First-principles data

With WC, we obtain for hexagonal Fe₂P a total magnetic moment per atom of 0.91 μ_B/atom. In experiments on Fe2P (P-62m), the saturation moment per atom is 0.9567 μB (hexagonal Fe2P type, magnetisation). With DFT-PBE, we obtain for MnLi (Pm3̄m) a total magnetic moment per atom of 0.00 μ_B/atom. With PBE+U, we obtain for Cd3VRhO6 (P-1) a total magnetic moment per atom of 0.18 μ_B/atom. Calculations on La₅NiSb₃O₁₆ (P1̄) with DFT-r2SCAN yield a total magnetic moment per atom of 0.08 μ_B/atom. With DFT-PBEsol, we obtain for FeSb2 (Pa-3) a total magnetic moment per atom of 0.48 μ_B/atom. Calculations on KTiOSe (Pmm2) with SCAN yield a total magnetic moment per atom of 0.25 μ_B/atom. Calculations on an atomically thin sheet of NiV₂O₆ (+0.5% biaxial strain in its plane) with DFT-PBEsol yield a total magnetic moment per atom of 0.22 μ_B/atom. Calculations on Fe3Ge (Pm-3m) with DFT-r2SCAN yield a total magnetic moment per atom of 1.87 μ_B/atom. Experiment gives Fe3Ge (Pm-3m) a saturation moment per atom of 1.65 μB (cubic). With DFT-HSE06, we obtain for Cs₂AgCoF₆ (Fm3̄m) a total magnetic moment per atom of 0.40 μ_B/atom. Calculations on Cr₃RuAs₄ (P2/m) with DFT-PBEsol yield a total magnetic moment per atom of 0.93 μ_B/atom. Calculations on FePtNi₂ (Pmm2) (-3% biaxial strain in the (001) plane) with DFT-PBE yield a total magnetic moment per atom of 1.17 μ_B/atom. Calculations on Sr₄Ni₆TeO₁₆ (Fmm2) with PBE+U yield a total magnetic moment per atom of 0.00 μ_B/atom. Calculations on bcc Fe (Im3̄m) with DFT-r2SCAN yield a total magnetic moment per atom of 2.65 μ_B/atom. Experiment gives it a saturation moment per atom of 2.2 μB (bulk). Calculations on MgV₆Ge₆ (P6/mmm) with DFT-PBE yield a total magnetic moment per atom of 0.00 μ_B/atom. With WC, we obtain for CoPd₃ (P4/mmm) (on the lattice of CoNi3) a total magnetic moment per atom of 0.32 μ_B/atom. As measured, unstrained CoPd3 (alloy, Fm-3m) has a saturation moment per atom of 0.85 μB (magnetic induction). Calculations on thortveitite-type Mn₂P₂O₇ (C2/m) (-0.5% biaxial strain in the (100) plane) with DFT-PBE yield a total magnetic moment per atom of 0.91 μ_B/atom. Calculations on MnPtGe (P6₃/mmc) (spins alternating (10-10) planes) with DFT-PBE yield a total magnetic moment per atom of 0.00 μ_B/atom. As measured, MnPtGe (P-62c) has a saturation moment per atom of 1.1 μB (powder, 1.8 K, SQUID magnetometry). With DFT (LDA), we obtain for BiVS4 (P-6m2) a total magnetic moment per atom of 0.00 μ_B/atom. Calculations on Fe2Pt3Ni3 (Cmmm) (+3% uniaxial strain along [010]) with revPBE yield a total magnetic moment per atom of 1.22 μ_B/atom. With MS2, we obtain for Ti₃Co₃Ge₂Si (P6̄2m) a total magnetic moment per atom of 0.15 μ_B/atom. With DFT-PBE, we obtain for AlNi (R3̄m) (on the lattice of AlCu) a total magnetic moment per atom of 0.00 μ_B/atom. With DFT (LDA), we obtain for VSnSe4 (P3m1) (on the lattice of VSnS4) a total magnetic moment per atom of 0.14 μ_B/atom. With DFT-PBEsol, we obtain for NdOBr (P4/nmm) (remark: not the ground state) a total magnetic moment per atom of 1.00 μ_B/atom. Calculations on γ′-Ni3Al (Pm-3m) (+2.4% uniaxial strain along [001]) with optB88-vdW yield a total magnetic moment per atom of 0.16 μ_B/atom. Experiment gives unstrained Ni3Al (L12, Pm-3m) a saturation moment per atom of 0.0575 μB.